Computed values

AgAu2Sn (space group F-43m, #216) by SevenNet-0 (machine-learned potential) -> average volume per atom 19.8 Å3/atom
B1 lead selenide, -0.8% biaxial strain in the (110) plane by PET-OMat-S (machine-learned potential) -> average volume per atom 29.8 Å3/atom [observed: unstrained PbSe (Fm-3m): volume 28.45 Å³/atom (120 K, diffraction)]
MgPbS2 (space group Pmmn, #59), +1% uniaxial strain along [100] by GGA-PBEsol -> average volume per atom 21.8 Å3/atom
KSScTe (space group R3m, #160), +0.75% uniaxial strain along [11-20] by MACE-MPA-0+D3(BJ) (machine-learned potential) -> average volume per atom 26.6 Å3/atom